Computed values

Compound, Space group, Method, Remark, Calculated electronic band gap [eV], experiment
monoclinic Ag2Te (silver telluride), P21/c, hybrid DFT (HSE06), -, 0.74, band gap 0.01 eV (absorption derived from THz-to-UV reflectivity)
hexagonal CaMg3Pd2, P6/mmm, DFT-PBEsol, -, 0.00, -
hexagonal KZn(CO3)F, P-6c2, GW (G₀W₀@r²SCAN), -, 7.77, -
Ca2MgN2, Cmc21, hybrid DFT (HSE06), -, 2.54, -
hexagonal ordered Sn0.5Ge0.5, P63mc, HSE06+D3, -, 0.18, -
shandite-type Pd3Pb2Se2, -, DFT (r2SCAN), -, 0.00, -
Rb2SnCl4, C2/m, r²SCAN+rVV10, -, 2.81, -
rhombohedral Y3RhCu, R3, DFT (r2SCAN), -, 0.00, -
NH4BF4, Pnma, DFT (r2SCAN), -, 8.64, -
orthorhombic Li6TiSi2O9, Cmc21, DD-r²SCANH, -, 7.62, -
tetragonal KTaWN4, I-4, hybrid DFT (HSE06), -, 2.68, -
Ba2PdTiO6, Fm-3m, hybrid DFT (HSE06), -, 2.14, -
monoclinic RbSeO2F, Pc, hybrid DFT (HSE06), -, 4.15, -
monoclinic LiTlCdO3, C2/m, hybrid DFT (HSE06), -, 1.43, -
hexagonal LiBa2Au, P63/mmc, DFT (r2SCAN), -, 0.00, -
Ti2O3, Pbcn, DFT (r2SCAN), -, 0.00, "Ti2O3 (corundum, R-3c): band gap 0.1 eV (earlier experiment)"
HgTe2O5, Pbcn, hybrid DFT (HSE06), -, 3.13, -
triclinic NaLiW2N2F8, P1, hybrid DFT (HSE06), -, 4.13, -
orthorhombic Zn(H2PO2)2 (zinc hypophosphite), Pmma, hybrid DFT (HSE06), -, 5.83, -
rhombohedral CaMgZr2N4, R-3m, hybrid DFT (HSE06), -, 1.69, -
rhombohedral Nd4Ti3O12, R-3, hybrid DFT (HSE06), 4f levels left out, 4.57, -
rhombohedral TlGa(BO3)2, R-3, hybrid DFT (HSE06), -, 3.60, -
Hf2GeWN6, R3, DFT (r2SCAN), -, 2.14, -
monoclinic LiSrGaN2, P2/m, DD-r²SCANH with spin-orbit coupling, -, 2.58, -
monoclinic Cs5TaCu2P4, P21/c, DFT (r2SCAN), -, 0.95, -
orthorhombic RbInH2, Cmcm, DFT (r2SCAN), -, 1.20, -
double perovskite Ba2InSbO6, -, G0W0 with spin-orbit coupling, -, 3.08, -
elpasolite K2NaAlH6, -, hybrid DFT (HSE06), -, 3.45, -
orthorhombic AgSbI4, Cmcm, hybrid DFT (HSE06), -, 1.57, -
Hg2Sb4O5Br4, C2/c, hybrid DFT (HSE06), -, 3.10, -
cubic KNaSiF6 (potassium sodium hexafluorosilicate), F-43m, r²SCAN+rVV10, -, 8.33, -
PdHgCd2, I4/mmm, DFT (r2SCAN), -, 0.00, -